Calculated properties

Calculations on CdZnS2 (P63mc) (+2% biaxial strain in the (10-10) plane) with GLLB-SC yield an electron effective mass of 0.18 m_e.
With PBEsol, we obtain for CdZn₅O₆ (Cm) (+1.6% uniaxial strain along [001]) an energy relative to the unstrained cell of 0.853 meV/atom and a uniaxial stress, positive in tension of 1.472 GPa.
With r²SCAN, we obtain for Cu₂PbGeO₄ (P3̄m1) a density of states within about 0.2 eV of the Fermi level of 0.375 states/eV per atom.
Calculations on B2 AuCd (Pm3̄m) (+1% biaxial strain in the (110) plane) with r²SCAN yield a volume of 19.1 Å³/atom. Experimentally, unstrained AuCd (Pm-3m) has a volume of 18.30 Å³/atom (diffraction).
With PBE, we obtain for Zr3CN2 (Immm) (+1% uniaxial strain along [001]) a calculated band gap of 0.00 eV.
With PBEsol, we obtain for SrPbNb₂O₆ (P4/mmm) (remark: doubtful: it includes the strain energy of another functional's geometry) a formation energy of -2.50 eV/atom.
Calculations on hexagonal Ge2Sb2Te5 (P-3m1) with MACE-MPA-0 (machine-learned potential) (remark: doubtful: it includes the strain energy of another functional's geometry) yield a formation energy of -0.13 eV/atom. As measured, Ge2Sb2Te5 (P-3m1) has a formation enthalpy of -96.16 kJ/mol (layered tetradymite-like, 298 K, silver-saturated, extrapolated from 455-505 K, EMF of galvanic cells).
Calculations on HfTiO4 (Pmc21) (-0.75% biaxial strain in the (100) plane) with HSE06 yield a calculated band gap of 4.34 eV. Experiment gives HfTiO4 (orthorhombic, Pbcn) an optical gap of 3.42 eV (nanostructure, nanocrystalline sputtered film, allowed indirect transition, optical transmission).
With MACE-MPA-0 (machine-learned potential), we obtain for LaFe₂AsN (Cmcm) (-1% biaxial strain in the (100) plane) an energy relative to the unstrained cell of 1.255 meV/atom and a mean in-plane stress, positive in tension of -1.480 GPa.
With revTPSS, we obtain for Pd₃Cd₃Bi₂ (Pm) (remark: doubtful: it includes the strain energy of another functional's geometry) a formation energy of -0.21 eV/atom.
With PBE, we obtain for SrZrAs₂ (R3̄m) a volume of 25.4 Å³/atom.
Calculations on SnSi₃Ge₄ (P4̄m2) (+1.6% uniaxial strain along [001]) with PBE yield a lowest optical phonon at the zone centre (negative if imaginary) of 55.05 cm⁻¹.
With r²SCAN, we obtain for Ba₃Au₂ (R3̄) a density of states within about 0.4 eV of the Fermi level of 0.849 states/eV per atom.
With PBE, we obtain for RuCoPtCu (P4mm) (remark: doubtful) a magnetic moment of 0.00 μB/atom.
With WC, we obtain for GeBi₂Se₂Te₂ (I4̄m2) a formation energy of -0.09 eV/atom.
Calculations on K₂BrI (P4/mmm) (+4.5% shear strain between [100] and [001]) with LDA yield a calculated band gap of 3.16 eV.
With HSE06@PBE, we obtain for Al₃GaSb₂As₂ (Fmm2) (+1.6% biaxial strain in the (001) plane) a calculated smallest direct gap of 1.024 eV.
Calculations on NiSi (nickel monosilicide) (Pmmn) (-1.5% uniaxial strain along [001]) with r²SCAN yield a calculated band gap of 0.00 eV. As measured, unstrained NiSi (Pnma) has a band gap of 0 eV (a metal, no gap).
With LDA, we obtain for hexagonal gallium monotelluride a density of states within about 0.2 eV of the Fermi level of 0.026 states/eV per atom.
Calculations on AuGaSeTe (P6̄m2) (at 1 GPa) with PBE+D3(BJ) yield a lattice constant a of 4.055 Å, a lattice constant c of 15.21 Å, a density of 7.256 g/cm³, a mean distance to the nearest neighbour of 2.550 Å and a mean distance from the Au site to its 4 nearest neighbours of 2.623 Å.
Calculations on α-NiS (P63/mmc) (+2.4% biaxial strain in the (0001) plane, other dimensions held) with PBEsol (remark: without LO-TO splitting) yield a highest zone-center phonon of 268 cm-1. Experiment gives unstrained NiS (R3m) a highest zone-centre phonon of 370 cm⁻¹ (Raman).
With r²SCAN, we obtain for BaAg₂ZrTe₄ (Cmm2) (remark: doubtful: it includes the strain energy of another functional's geometry) a formation energy of -0.87 eV/atom.
With LDA, we obtain for BaCdVO4 (I4mm) a formation energy of -2.36 eV/atom.
With PBE+rVV10L, we obtain for AuAlAsCl (P3m1) a calculated band gap of 0.00 eV.